At the DFT (PBEsol) level, orthorhombic Si$_2$GeO$_6$ (C222) shows a volume of 14.6 Å³/atom.
At the PET-MAD-S 1.6 (machine-learned potential) level, orthorhombic TaFeP (Pnma) shows a volume of 12.5 Å³/atom.
According to DFT (PBE), orthorhombic Ge$_2$Sc$_3$BiSe$_4$Te$_4$ (Pmm2) has a volume of 28.3 Å³/atom.
At the DFT-LDA level, monoclinic Sb$_4$Se$_3$Te$_2$S (Pm) shows a volume of 27.0 Å³/atom.
At the DFT (PBE) level, rhombohedral InCu$_3$O$_2$ (R-3m) shows a volume of 16.4 Å³/atom.
According to MACE-MPA-0 (machine-learned potential), orthorhombic TiNbSi$_4$ (Amm2) has a volume of 14.6 Å³/atom.
At the DFT (PBEsol) level, BaPb3 (Pm-3m) shows a volume of 31.6 Å³/atom.
Experiment gives LiCl (Fm-3m) a volume of 17.00 Å³/atom (diffraction). According to PET-OMAD-S+D3(BJ) (machine-learned potential), rocksalt LiCl has a volume of 15.4 Å³/atom.
In experiments on CoPt (P4/mmm), the volume is 13.34 Å³/atom (diffraction). At the SevenNet-0 (machine-learned potential) level, L11 CoPt shows a volume of 13.7 Å³/atom.
At the DFT (PBEsol) level, orthorhombic Cd$_3$Zn$_2$SeTe$_4$ (F222) shows a volume of 30.2 Å³/atom.
According to GFN1-xTB (tight binding), orthorhombic TaW$_2$ZrSe$_8$ (Pmm2) has a volume of 19.7 Å³/atom.
According to DFT (PBEsol), orthorhombic BaSrZn$_2$O$_2$S$_2$ (Amm2) has a volume of 18.0 Å³/atom.
According to MACE-MPA-0+D3(BJ) (machine-learned potential), monoclinic GeHfN$_2$O (Cm) has a volume of 15.4 Å³/atom.
In experiments on H2FeO2 (Cmcm), the volume is 7.45 Å³/atom (diffraction). According to vdW-DF, brucite-type H$_2$FeO$_2$ has a volume of 8.9 Å³/atom.
Measurements on IrSi (Pnma) find a volume of 13.99 Å³/atom (diffraction). According to MACE-MPA-0 (machine-learned potential), MnP-type IrSi (Pnma) has a volume of 14.4 Å³/atom.
When Ni2SiO4 (Fd-3m) is measured, the volume is 9.30 Å³/atom (296 K, diffraction). At the MACE-MPA-0 (machine-learned potential) level, cubic Ni$_2$SiO$_4$ (Fd-3m) shows a volume of 9.6 Å³/atom.